Calculated properties

Crystal, Space group, Case, Theory, Remark, Result, measured
Al₂O₄Sr, "C2, No. 5", "biaxial ε_∥ = -1.5%, (010) plane", HSE06, -, calculated energy band gap 6.0 eV, unstrained Al2O4Sr (P21): band gap = 6.5 eV
IrNi, "Pm3̄m, No. 221", same cell size and shape as IrAl, HSE12, -, magnetic moment per atom 1.2 Bohr magnetons per atom, -
CaSe₄TeZn₄, "Imm2, No. 44", shear strain of +3% between the [100] and [010] directions, DD-r²SCANH+SOC, -, calculated energy band gap 2.2 eV, -
Ti4GeSiC2, P-6m2, -, HISS, -, calculated energy band gap 0.0 eV, -
Al₂MgZn₂, "I4/mmm, No. 139", -, LDA+SOC, -, DOS within ~0.2 eV of E_F 0.293 states/eV per atom, -
Mg4Nb2Pd3Au3, I4/mmm, -, PET-OMat-S (machine-learned potential), -, Hill-averaged shear modulus G_H 44.79 GPa; Hill-averaged Young's modulus 118.2 GPa; maximum phonon frequency at Γ (simulation cell) 312.8 cm-1; Hill-averaged Poisson ratio 0.320; v_L (polycrystal) 4.158 km/s; v_t (polycrystal) 2.142 km/s, -
Ge₄MnNi₃Y₂, "C222, No. 21", -, r2SCAN, "doubtful: a missing or small moment may come from starting with too little spin, or none", atomic volume 16 Å3/atom, -
AlMo₂Sb₃, "P4̄m2, No. 115", -, MACE-MPA-0 (machine-learned potential), doubtful: the cell is unstable against strain in DFT, Hill-averaged shear modulus G_H 52.01 GPa; Hill-averaged Young's modulus 138.8 GPa; elastic modulus C11 196.5 GPa; elastic modulus C12 165.8 GPa; elastic modulus C13 88.25 GPa; elastic modulus C33 192.6 GPa, -
CsNaMg2As2, P4mm, -, PBEsol, -, heat of formation -0.6 eV per atom, -
Au₂InZr, "Pmmm, No. 47", -, HSE06, -, heat of formation -0.4 eV per atom, -
Cs₂HgI₆Sn, "R3̄, No. 148", -, HSEsol, -, calculated energy band gap 0.0 eV, -
Al₂MgS₂SeTe, "P1, No. 1", -, HSE06, -, calculated minimum direct band gap 3.310 eV, -
ordered ZnSe₀.₂Te₀.₈, "Imm2, No. 44", -, r2SCAN, doubtful, "isotropic average of the lattice thermal conductivity tensor at 300 K 10.61 W/mK; mean phonon thermal conductivity κ_ph at 300 K, excluding phonon-isotope scattering 10.95 W/mK", -
TaNb2Se6H3, Cm, -, PBEsol+DMFT, -, largest lasting magnetic moment of any d shell in the paramagnetic regime 0.000 μ_B; maximum short-time (τ = 0) d-shell moment 1.664 μ_B, -
AgPt, "P4/mmm, No. 123", "SL with (m, n) = (3, 3)", HSE06, -, calculated energy band gap 0.0 eV, -
V5Pd, Cmmm, at 4.5 GPa, PBEsol, -, lowest optical phonon frequency at Γ (imaginary shown as negative) 145.3 cm-1, -
ordered In₀.₄Ga₀.₂Al₀.₄N, "I4̄m2, No. 119", -, TPSSh, -, calculated energy band gap 1.7 eV, -
AgCNSe, "Pnnm, No. 58", same cell size and shape as AgCNS, evGW0@r²SCAN, -, calculated energy band gap 3.4 eV, -
Sr2HfAlO6, Fm-3m, -, HSE06, doubtful: it includes the strain energy of another functional's geometry, heat of formation -3.0 eV per atom, -
SrIrFeB2, I-4m2, -, SevenNet-l3i5 (machine-learned potential), -, atomic volume 16 Å3/atom, -
AuCu₂Zn, "I4̄m2, No. 119", -, PET-OMat-S (machine-learned potential), without LO-TO splitting, highest optical phonon frequency at Γ 188 cm-1, -
CaLa₂NSb, "P4/mmm, No. 123", -, HSE06, doubtful: it includes the strain energy of another functional's geometry, heat of formation -1.1 eV per atom, -
Al₄PbSSb₄, "R3m, No. 160", -, r2SCAN, -, hole effective mass m_h* harmonically averaged over directions 0.264 m0, -
GaNbO₄, "F4̄3m, No. 216", -, PBEsol, -, Hill-averaged shear modulus G_H 17.14 GPa; Hill-averaged Young's modulus 48.39 GPa; elastic modulus C11 105.4 GPa; elastic modulus C12 84.15 GPa; elastic modulus C44 23.60 GPa, -
AlMgZr₆, "P4/mmm, No. 123", -, PBEsol, -, heat of formation -0.2 eV per atom, -
As₂BeSr₂, "Cmc2₁, No. 36", same cell size and shape as Sr₂BeP₂, PBEsol, -, lowest optical phonon frequency at Γ (imaginary shown as negative) 61.72 cm-1, -
CaIrZn, "Imma, No. 74", -, r²SCAN+SOC, -, atomic volume 18 Å3/atom, -
Co₄GaY, "F4̄3m, No. 216", -3% uniaxial strain parallel to [001], r2SCAN, without LO-TO splitting, highest optical phonon frequency at Γ 292 cm-1, -
Ni₃RhTa₂, "R3̄m, No. 166", -, HSE06, -, Hill-averaged shear modulus G_H 93.23 GPa; Hill-averaged Young's modulus 248.4 GPa; elastic modulus C11 406.2 GPa; elastic modulus C12 186.4 GPa; elastic modulus C13 191.5 GPa; elastic modulus C33 295.7 GPa, -
CaFr₂I₆Zn, "P3̄m1, No. 164", -, AM05, -, electron effective mass 0.49 m0, -
Co₂Ni₄Pt₃, "C2/m, No. 12", -, PET-OMat-S (machine-learned potential), -, atomic volume 13 Å3/atom, -
ordered Cs₀.₅Rb₀.₅HBr₂, "I422, No. 97", -, evGW0@r²SCAN, -, calculated energy band gap 7.3 eV, -